{"formula": "Cs₆OBr₄", "sg": "#167", "case": "(0001) in-plane biaxial strain of -1.6%", "xc": "PBEsol+D3(BJ)", "calculated direct band gap [eV]": 1.858}
{"formula": "TiSiO₄", "sg": "#3", "xc": "DFT-PBE", "calculated direct band gap [eV]": 3.853}
{"formula": "NaCl-type RbI", "xc": "DFT-r2SCAN", "calculated direct band gap [eV]": 4.450, "measured": "band gap 6.1 eV (rocksalt)"}
{"formula": "ordered Sn₀.₅Ge₀.₅Si₂N₄", "sg": "#6", "case": "(001) in-plane biaxial strain of +1.6%", "xc": "DFT-PBE", "calculated direct band gap [eV]": 2.639}